Computed values

At the WC level, the (110) surface plane of cubic Li$_2$AuGa (space group F-43m) (8.7 Å film) shows a work function Φ of 3.9 eV.

At the DFT-LDA level, a 2D form of trigonal CrSbS$_3$ (space group P3m1) (3 layers) shows a magnetic moment of 0.6 μB per atom.

According to MACE-MPA-0+D3(BJ) (machine-learned potential), a neutral Cd vacancy in wurtzite CdO (space group P63mc) (36-atom cell, O-rich) has a ΔE$_f$ of 2.1 eV.

At the DFT-LDA level, a neutral B vacancy in calcite-type GaBO3 (space group R-3c) (40-atom cell) shows a total spin magnetic moment of the cell of 3 μ_B and a largest atomic spin magnetic moment of 0.838 μ_B.

At the r2SCAN meta-GGA level, rhombohedral CdCl$_2$ (space group R-3m) shows a calculated energy gap of 4.0 eV. As measured, it has a band gap of 6.4 eV (single crystal, near-normal-incidence reflectance).

At the PET-OMat-S (machine-learned potential) level, the (11-20) surface of AlB2-type ScB2 (space group P6/mmm) (9.4 Å film) shows a surface energy σ of 2.9 J/m2.

At the DFT (PBEsol) level, rhombohedral HfZrTa$_2$Nb$_2$V$_2$C$_8$ (space group R3m) (remark: doubtful: the cell and its end members may not have kept one structure) shows a mixing energy relative to ZrTaNbVC$_4$ and HfTaNbVC$_4$ in the R3m structure of 0.113 meV atom⁻¹.

At the DFT (PBEsol) level, rhombohedral Ba$_2$SrP$_2$O$_8$ (space group R-3m) shows an a-axis lattice constant of 5.509 Å and a lattice parameter c of 20.59 Å.

At the DFT (PBEsol) level, a (110)-oriented slab of Cu (about 9 Å thick) shows an a-axis lattice constant of 2.520 Å, a b-axis lattice constant of 3.564 Å, an avg. NN distance r$_{NN}$ of 2.459 Å and a vertical distance between the top and bottom atoms of 7.388 Å.

At the DFT (PBEsol) level, a neutral vacant silicon site (site 1 of 4) in rhombohedral SnSi$_4$Ge$_5$ (space group R3m) (30-atom cell) shows an average displacement of first-nearest-neighbor atoms away from the defect site of -0.285 Å and a maximum displacement of a host atom from its unrelaxed position of 0.468 Å.

According to DFT-LDA, the (11-20) surface of PbSi7 (space group R3m) (9.9 Å film) has a calculated energy gap of 0.0 eV.

According to r²SCAN+D3(BJ), a 2D form of rhombohedral Al$_2$TeSe (space group R3m) (1 layer) (remark: doubtful) has an E$_{vac}$ − E$_{VBM}$ of 5.6 eV.